Computed values

Calculations on β-SiC (+3% (001) biaxial strain) with GW (G0W0 from PBEsol) yield a theoretical band gap of 1.75 eV. As measured, unstrained SiC (3C, F-43m) has a band gap of 2.23 eV (298 K, indirect).
With GFN1-xTB (tight binding), we obtain for ordered Ge0.5Si2.5N4 in Pm (+1.2% (010) biaxial strain) a theoretical band gap of 3.59 eV.
Calculations on dhcp Pd (+1% (0001) biaxial strain) with GGA-PBE yield a theoretical band gap of 0.00 eV. In experiments on unstrained Pd (Fm-3m), the band gap is 0 eV (a metal, no gap).
Calculations on K2PdC2 in P-3m1 (+2.4% strain along [0001], no Poisson relaxation) with rSCAN yield a theoretical band gap of 1.68 eV. In the lab, K2PdC2 (P-3m1) shows an optical gap of 2.55 eV (at the absorption edge's inflection point, at an unstated temperature, by diffuse reflectance, on a powder).
Calculations on GeSn2N4 in Pm with HSE06+D3(BJ) yield a theoretical band gap of 1.75 eV.
With GGA-PBEsol, we obtain for LuAu2 in I4/mmm a theoretical band gap of 0.00 eV.
With r²SCAN, we obtain for HfN in Fm-3m (in the unit cell of NbN) a theoretical band gap of 0.00 eV. Experimentally, unstrained HfN (Fm-3m) has a band gap of 0 eV (a metal, no gap).
Calculations on TiRuTe in F-43m (in the unit cell of TiFeTe) with HSE yield a theoretical band gap of 1.71 eV.
Calculations on AlN in Fm-3m (+2.4% shear deformation between [001] and [110]) with GGA-PBEsol yield a theoretical band gap of 4.27 eV. In the lab, unstrained AlN (phase not stated) shows a band gap of 6.2 eV (298 K, second group's measurement, ±0.1 eV, optical absorption).
With HSE06@PBE, we obtain for ordered Mg0.5Zn0.5O in R-3m ([0001] axis strained uniaxially by -3%) a theoretical band gap of 4.62 eV. In the lab, Mg0.5Zn0.5O (alloy, P63mc) shows a band gap of 4.5 eV (film).
Calculations on a sheet of CrNbSe4 with HSE03 yield a theoretical band gap of 0.00 eV.
Calculations on WZ InP with GW (G0W0 from PBE) yield a theoretical band gap of 0.98 eV. In the lab, InP (P63mc) shows a band gap of 1.42 eV (nanostructure, 300 K, photoluminescence).
With GGA-PBE, we obtain for GaAl2PAs2 in P3m1 (+1% strain along [0001], no Poisson relaxation) a theoretical band gap of 1.15 eV.
With r²SCAN, we obtain for KAlMo2O8 in P-3m1 (at 1.5 GPa) a theoretical band gap of 4.32 eV.
Calculations on Ba2AlNbO6 in P4/mmm (at 7.5 GPa) with GGA-PBEsol yield a theoretical band gap of 0.34 eV.
Calculations on 2H-CuInO2 in P63/mmc with PBE+D3(BJ) (remark: doubtful: the gap is so narrow that the bands may be crossed or inverted) yield a theoretical band gap of 0.07 eV.
With GGA-PBEsol, we obtain for Na3AgO3 in P42/mnm a theoretical band gap of 1.46 eV.
With GW (G0W0 from PBE), we obtain for In3AlP2As2 in Pmm2 a theoretical band gap of 0.85 eV.
Calculations on KLiNb2O6 in R3 with r²SCAN yield a theoretical band gap of 4.43 eV.
Calculations on trirutile-type MgTa2O6 with GGA-PBEsol yield a theoretical band gap of 2.87 eV. In experiments on MgTa2O6 (P42/mnm), the band gap is 4.28 eV (absorption edge in optical transmission).
Calculations on cooperite (PtS) (+3.6% shear deformation between [110] and [001]) with GW (G0W0 from PBE) yield a theoretical band gap of 1.20 eV. In experiments on unstrained PtS (P42/mmc), the band gap is 0.64 eV (thermal gap).
With LDA, we obtain for ScB3N4 in P-43m (in the unit cell of AlB3N4) a theoretical band gap of 2.75 eV.
Calculations on SrSn2As2 in R-3m (-1.6% (0001) biaxial strain) with WC yield a theoretical band gap of 0.00 eV.
Calculations on Ga5P3As2 in R3m (-0.75% biaxial strain in the (0001) plane) with GGA-PBE yield a theoretical band gap of 0.84 eV. Experimentally, unstrained GaAs0.4P0.6 (alloy, F-43m) has a band gap of 2.1 eV (300 K).
Calculations on InSb ([110] axis strained uniaxially by -2%) with WC yield a theoretical band gap of 0.00 eV. When unstrained InSb (zincblende, F-43m) is measured, the band gap is 0.17 eV (300 K).
With r²SCAN, we obtain for ordered Hf0.4Ti0.6N in Immm (+0.8% (001) biaxial strain) a theoretical band gap of 0.00 eV.
With HSE06@PBE, we obtain for GeZr3O8 in Pmm2 a theoretical band gap of 3.76 eV.
With GGA-PBE, we obtain for CoGe2 in Cmce (-0.5% (001) biaxial strain) a theoretical band gap of 0.00 eV. In the lab, unstrained CoGe2 (phase not stated) shows a band gap of 0 eV (metallic, no gap).
With LDA, we obtain for AgLaNCl in R3m (+2% biaxial strain in the (0001) plane) a theoretical band gap of 1.60 eV.
With GGA-PBEsol, we obtain for luzonite Al0.25Ga0.75As in P-43m a theoretical band gap of 0.75 eV. In the lab, Al0.25Ga0.75As (alloy, F-43m) shows a band gap of 1.81 eV (film, 300 K, direct, reflectivity).
Calculations on Cs2VPbBr6 in Fm-3m with GGA-PBE yield a theoretical band gap of 0.69 eV.
With GGA-PBE, we obtain for Cs3RbPt2Cl12 in P-4m2 a theoretical band gap of 1.99 eV.